Computed values

PET-OMAD-S (machine-learned potential) predicts that Ga4As3P (P-43m, No. 215) has a cell volume per atom of 22.0 Å³ per atom. GGA-PBEsol gives the (100) face of SnSi2 (I-4m2, No. 119) (8.2 Å film with H-terminated surfaces) an E_vac − E_VBM of 4.47 eV. GGA-PBE gives CsCl-type CsI a cell volume per atom of 50.9 Å³ per atom. In the lab, CsI (Pm-3m) shows a volume of 47.62 Å³/atom (diffraction). rVV10 predicts that a nanosheet of BN (P-6m2, No. 187) (3L) has an E_vac − E_VBM of 5.83 eV. LDA gives a nanosheet of WMoS4 (Pmmn, No. 59) (2L) a cleavage energy of 0.29 J m⁻². r2SCAN+D3(BJ) gives a nanosheet of HfSnSe2Te2 (Pm, No. 6) (1L nanosheet) an E_form of -0.66 eV atom⁻¹. B3LYP gives tantalum on the tin site (TaSn) in SnSSe (P-3m1, No. 164) (Ta doping level: 12.5%) (remark: doubtful) a net magnetic moment of the simulation cell (spin only) of 0.000 μB and a largest local spin magnetic moment μ_spin of 0.000 μB. GGA-PBEsol predicts that the (100) face of TiZr (Pmmn, No. 59) (10.7-Å-thick slab) has an average DOS within approximately ±0.2 eV of the Fermi level of 1.302 states/eV per atom. rVV10 gives α-MoCl3 (C2/m, No. 12) a cell length a of 6.149 Å, a unit cell dimension b of 9.853 Å and a c-axis length of 6.302 Å. When it is measured, a = 6.112, b = 9.782, c = 6.315 Å (300 K, powder X-ray diffraction, on the paper's own axes). GGA-PBEsol gives the (110) surface of Pb3S2Se (I4/mmm) (11.9 Å film) a computed electronic band gap of 1.00 eV. PBE+D3(BJ) gives a neutral O interstitial in HgZnTe2 (P3m1) (36-atom cell) a computed E_gap (HOMO-LUMO) of 0.000 eV. vdW-DF-cx gives the (110) face of Ge2N2O (Cmc21, No. 36) (9.8-Å-thick slab) an electron affinity of 4.57 eV.